We ran DFT-LDA on ordered ZnS<sub>0.4</sub>Se<sub>0.2</sub>Te<sub>0.4</sub> (R3m) (+1% uniaxial strain along [1-100]) (remark: doubtful: the gap is so narrow that the bands may be crossed or inverted) and found that its calculated direct band gap is 0.108 eV.

We ran mBEEF on titanium tin sulfide (TiSnS<sub>4</sub>) (I-4) (on the lattice of HfSnS4) and found that its calculated direct band gap is 1.465 eV.

When InAl3Sb4 (Pmm2) (-0.8% uniaxial strain along [100]) is calculated with HSE06 hybrid DFT, the calculated direct band gap is 1.586 eV.

When Ga2AlAs3 (P3m1) (+3.6% biaxial strain in the (0001) plane) is calculated with DD-PBE0, the calculated direct band gap is 0.590 eV.

When BiIn<sub>2</sub>SbSe<sub>4</sub>Te<sub>2</sub> (Cm) is calculated with HSE06+D3(BJ), the calculated direct band gap is 0.901 eV.

When LuAsO<sub>4</sub> (P2/c) (on the lattice of LuVO4) is calculated with HSE06 hybrid DFT, the calculated direct band gap is 4.632 eV.

When Mg2Zn2STe3 (Cm) is calculated with HSE06 hybrid DFT, the calculated direct band gap is 2.041 eV.

When Ga5Al2P3Sb4 (R3m) (at 3 GPa) is calculated with PBE0, the calculated direct band gap is 0.856 eV.

When B<sub>2</sub>NP (P-4m2) (-3% biaxial strain in the (110) plane) is calculated with HSE06 hybrid DFT, the calculated direct band gap is 1.944 eV.

When thallium cadmium rhodium chloride (TlCdRhCl<sub>6</sub>) (P312) (+0.5% biaxial strain in the (10-10) plane) is calculated with HISS+SOC, the calculated direct band gap is 4.029 eV, the strain-induced change in total energy is 0.136 meV per atom and the average in-plane stress (tensile positive) is 0.153 GPa.

When MgZn3O4 (I-42m) (-0.5% uniaxial strain along [100]) is calculated with HSE06 hybrid DFT, the calculated direct band gap is 3.044 eV. Measurements on MgZn3O4 (alloy, P63mc) find a band gap of 3.83 eV (film, optical absorption).

We ran DSH on rubidium indium hydride (Rb<sub>3</sub>InH<sub>6</sub>) (Fm-3m) and found that its calculated direct band gap is 4.899 eV.

When sodium scandium gallium sulfide (Na<sub>2</sub>ScGaS<sub>4</sub>) (I-4) is calculated with HSE06 hybrid DFT, the calculated direct band gap is 3.963 eV.

When LaGeNO<sub>2</sub> (Imma) is calculated with DD-r2SCANH, the calculated direct band gap is 2.349 eV.

We ran DD-RSH-CAM on β-Si3N4 (P63/m) (+3.38% shear strain between [0001] and [1-100]) and found that its calculated direct band gap is 7.236 eV. When unstrained Si3N4 (γ, spinel, Fd-3m) is measured, the band gap is 5.05 eV (direct).

When 3C-SiC (F-43m) (+1.5% biaxial strain in the (111) plane) is calculated with HSE06 hybrid DFT, the calculated direct band gap is 5.570 eV. When unstrained SiC (cubic, F-43m) is measured, the smallest direct gap is 6.0 eV (300 K).

We ran HSE06 hybrid DFT on ZrRhBi (F-43m) (on the lattice of ZrRhSb) and found that its calculated direct band gap is 2.143 eV.

We ran optPBE-vdW on YOBr (R-3m) (on the lattice of YOCl) and found that its calculated direct band gap is 4.316 eV.

We ran HSE06 hybrid DFT on cotunnite-type PbBr<sub>2</sub> (at 4 GPa) and found that its calculated direct band gap is 4.154 eV. Measurements on PbBr2 (Pnma) at ambient pressure find a band gap of 4.1 eV (8 K, two-photon excitation spectroscopy).

When Ag<sub>3</sub>TeF (R3) is calculated with DFT (PBEsol), the calculated direct band gap is 0.687 eV.

We ran HSE06 hybrid DFT on sodium gallium sulfide (NaGaS<sub>2</sub>) (I-42d) and found that its calculated direct band gap is 3.829 eV.

When lithium calcium cobalt hydride (LiCaCoH<sub>6</sub>) (F-43m) is calculated with HSE06 hybrid DFT, the calculated direct band gap is 4.504 eV.

When Ga5Al3P5As3 (P3m1) (on the lattice of In5Al3P5As3) is calculated with GAM, the calculated direct band gap is 0.295 eV.

We ran DD-r2SCANH on TiO2 (C2/m) (on the lattice of ZrO2) and found that its calculated direct band gap is 3.905 eV. Experimentally, unstrained TiO2 (anatase, I41/amd) has a smallest direct gap of 3.98 eV (experiment quoted from earlier work).